Task: estimate the HSE06 result for SnLiNO [Pmmn] (in the unit cell of LiTiNO).
Answer: calculated minimum direct band gap 3.636 eV

Q: What does r2SCAN give for MoTa2O8 [Cmm2] (applied [010]–[001] shear of +6.75%) (remark: doubtful: the cells may differ in a second way, such as a distortion that only some of them made, so their differences needn't come from the stated change)?
A: The calculated minimum direct band gap is 1.870 eV.

Task: estimate the HSE06+D3(BJ) result for C14H8Se2 [P21/c] (-1% (100) biaxial strain).
Answer: calculated minimum direct band gap 3.101 eV and hole eff. mass (directional harmonic avg.) 3.462 m₀

Q: What does r2SCAN give for Al4ScN5 [Imm2]?
A: The calculated minimum direct band gap is 3.268 eV.
In the lab, Al0.8Sc0.2N (alloy, P63mc) shows a band gap of 5.0 eV (film, absorption edge from spectroscopic ellipsometry).

Q: What does HISS+SOC give for C30H20OTe [P-1]?
A: The calculated minimum direct band gap is 2.156 eV and the hole eff. mass (directional harmonic avg.) is 2.922 m₀.

Task: estimate the PBE0@PBE result for cesium auride (CsAu) [Pm-3m] (at 8 GPa).
Answer: calculated minimum direct band gap 1.111 eV

Task: estimate the PBEsol result for CdMoSr2O6 [Fm-3m].
Answer: calculated minimum direct band gap 2.288 eV

Task: estimate the HSE06 result for K2Ge2F4ICl [Pm].
Answer: calculated minimum direct band gap 4.248 eV

Task: estimate the RS-DDH result for SiPH6F [R3m].
Answer: calculated minimum direct band gap 8.328 eV

Q: What does r2SCAN+D3(BJ) give for Al2GaB2P5 [R3m] (in the unit cell of GaAl2B2As5)?
A: The calculated minimum direct band gap is 1.033 eV.

Q: What does BEEF-vdW give for AlB4P5 [Imm2]?
A: The calculated minimum direct band gap is 0.675 eV.

Task: estimate the TPSSh result for Co8P8Te5Se3 [P1] (-1% (001) biaxial strain).
Answer: calculated minimum direct band gap 1.290 eV

Task: estimate the SCAN+rVV10 result for C3H9ClSn [P21/m].
Answer: calculated minimum direct band gap 5.082 eV

Task: estimate the r2SCANh result for HfLu2SrO6 [R-3].
Answer: calculated minimum direct band gap 5.465 eV

Q: What does DD-r2SCANH give for W3S2Se4 [P3m1]?
A: The calculated minimum direct band gap is 1.253 eV.

Q: What does HSE06 give for GaNbO4 [C2/m] (+3% biaxial strain in the (001) plane)?
A: The calculated minimum direct band gap is 5.195 eV.

Q: What does HSE06 give for RbMnBi [P4/nmm]?
A: The calculated minimum direct band gap is 1.163 eV and the largest atomic spin magnetic moment is 4.404 μB.
As measured, RbMnBi (P4/nmm) has an ordered moment of 4.24 μB (for Mn, at 4.2 K, by neutron diffraction, on a powder).

Task: estimate the HSE06 result for SnCu2Te3 [Imm2] (+1% (010) biaxial strain) (remark: doubtful).
Answer: calculated minimum direct band gap 0.276 eV

Q: What does r2SCAN give for AlB4N5 [I-4m2] (-1.5% (100) biaxial strain)?
A: The calculated minimum direct band gap is 4.050 eV.

Task: estimate the evGW@r2SCAN result for Cu2SrSnSe4 [I-42m].
Answer: calculated minimum direct band gap 1.340 eV

Q: What does HSE06 give for PbHg2SeTe2 [Cm]?
A: The calculated minimum direct band gap is 1.271 eV.

Task: estimate the rev-vdW-DF2 result for Au2CaGeS2Se2 [C2].
Answer: calculated minimum direct band gap 1.079 eV

Q: What does r2SCAN+D4 give for C26H16Te2 [P2/c]?
A: The calculated minimum direct band gap is 2.432 eV.

Q: What does TPSS give for YLa7O12 [Pm] (at 12 GPa)?
A: The calculated minimum direct band gap is 2.644 eV.

Task: estimate the PBEsol result for Sr3BaO4 [Cmmm].
Answer: calculated minimum direct band gap 2.598 eV

Q: What does HSE06 give for TiPb2O4 [I4/mmm] (at 12 GPa)?
A: The calculated minimum direct band gap is 2.603 eV.

Task: estimate the GLLB-SC result for chalcopyrite copper gallium telluride (ε = +3% along [100], all other strain components zero).
Answer: calculated minimum direct band gap 0.766 eV
As measured, unstrained CuGaTe2 (chalcopyrite, I-42d) has a band gap of 1.23 eV.

Q: What does HSE06@PBE give for CaMgMo2N6 [P1] (+1% biaxial strain in the (010) plane)?
A: The calculated minimum direct band gap is 1.154 eV.

Q: What does HSE06 give for Al4ZrGeS10 [Amm2] (-1% biaxial strain in the (100) plane)?
A: The calculated minimum direct band gap is 1.560 eV.

Task: estimate the LDA result for Al7As4Sb3 [R3] (+1.6% axial strain in the [0001] direction).
Answer: calculated minimum direct band gap 1.394 eV

Task: estimate the HSE06+D3 result for AuCl3 [P21/c] (at 1.5 GPa).
Answer: calculated minimum direct band gap 2.551 eV

Task: estimate the HSEsol result for Ag2Se3 [Fdd2].
Answer: calculated minimum direct band gap 0.968 eV